Simulation summary

formula & symmetry & system & functional & remark & theoretical band gap [eV] & expt. \\
\hline
SrCa3S4 & Cmmm & - & DD-RSH-CAM & - & 4.2 & - \\
In$_{3}$BPSb$_{3}$ & R3m & - & HSE06 & - & 0.0 & - \\
stannite CdCu$_{2}$SiTe$_{4}$ & I-42m & -3% strain along [100], no Poisson relaxation & sX-LDA & - & 1.3 & - \\
tetragonal FeSi$_{2}$ & - & +2% [001] uniaxial strain & LAK & - & 0.0 & unstrained FeSi2 (β, Cmce): band gap = 0.85 eV (direct) \\
NaLiSe & P4/nmm & - & HSE06 & - & 3.5 & - \\
HfRuIrAl & F-43m & - & QSGW & - & 0.4 & - \\
Cd$_{4}$HgSeTe$_{4}$ & R3m & - & AK13 & - & 1.0 & - \\
AlBAs2 & P-4m2 & -0.8% uniaxial strain along [001] & HSE06 & - & 1.4 & - \\
Ni$_{4}$PtMn & Cmmm & +1.5% [100] uniaxial strain & HSE12s & - & 0.0 & - \\
CuPd$_{3}$Ca$_{2}$ & R-3m & at the lattice parameters of Ca$_{2}$Pd$_{3}$Ag & WC & - & 0.0 & - \\
Ge$_{2}$S$_{3}$ & R-3 & - & r2SCAN & - & 0.4 & - \\
Al$_{4}$ZnRu$_{3}$ & Pmmm & - & WC & - & 0.0 & - \\
In$_{2}$CuAuO$_{4}$ & P-6m2 & at a pressure of 4 GPa & HSE06 & - & 1.3 & - \\
Sb$_{4}$BNAs$_{4}$ & I-4 & - & r2SCAN & doubtful: the gap is so narrow that the bands may be crossed or inverted & 0.0 & - \\
WZrK$_{2}$O$_{6}$ & Fm-3m & - & MS-B86bl & - & 2.1 & - \\
MgHgTe2 & P-4m2 & - & HSE06 & - & 1.4 & - \\
Al$_{2}$Ru$_{3}$W & P4/mmm & ε$_{biax}$ = +1% in the (100) plane & PBEsol & - & 0.0 & - \\
Bi$_{2}$PdLa & P4/nmm & - & HSE06 & - & 0.0 & - \\
Sn$_{2}$Pb$_{2}$Te$_{3}$Se & Cm & - & r2SCAN & - & 0.5 & - \\
ZnCN$_{2}$ & I-42d & -0.5% [110] uniaxial strain & DD-r2SCANH & - & 6.1 & unstrained ZnCN2 (I-42d): band gap = 4.32 eV (indirect gap) \\
MoW$_{3}$Si$_{2}$C$_{6}$ & P3m1 & - & PBEsol & - & 0.0 & - \\
CdAg2SnTe4 & I-42m & on the lattice of CuAg2SnTe4 & r2SCAN & - & 0.3 & - \\
BiLiRb$_{2}$ & Cmcm & - & HSE06 & - & 0.8 & - \\
AlSiTe & R-3m & [1-100]–[0001] shear strain: +3% & r2SCAN+rVV10 & - & 1.0 & - \\
GaKC & P6$_{3}$/mmc & - & HSEsol & - & 0.7 & - \\
NbTa4 & I4/mmm & - & HSE06 & - & 0.0 & - \\
Al$_{5}$GaP$_{5}$Sb & P3m1 & - & HISS & - & 0.7 & - \\
ZrV4W & F-43m & at 6 GPa & HISS & - & 0.0 & - \\
Zr$_{3}$HfSe$_{6}$Te$_{2}$ & P3m1 & ε$_{biax}$ = -1.5% in the (0001) plane & HSE06+D3(BJ) & - & 0.0 & - \\
Al$_{4}$Se$_{4}$BrClI$_{2}$ & P1 & at the lattice parameters of Al$_{4}$Te$_{4}$BrClI$_{2}$ & SG4 & - & 1.7 & - \\
chalcopyrite ZnSiP2 & I-42d & -1% uniaxial strain along [110] & HSE12s & - & 2.0 & unstrained ZnSiP2 (chalcopyrite, I-42d): band gap = 2.1 eV \\
zinc-blende BN & - & +2.4% [111] uniaxial strain & LMBJ & - & 5.8 & unstrained BN (cubic, F-43m): band gap = 6.36 eV (indirect) \\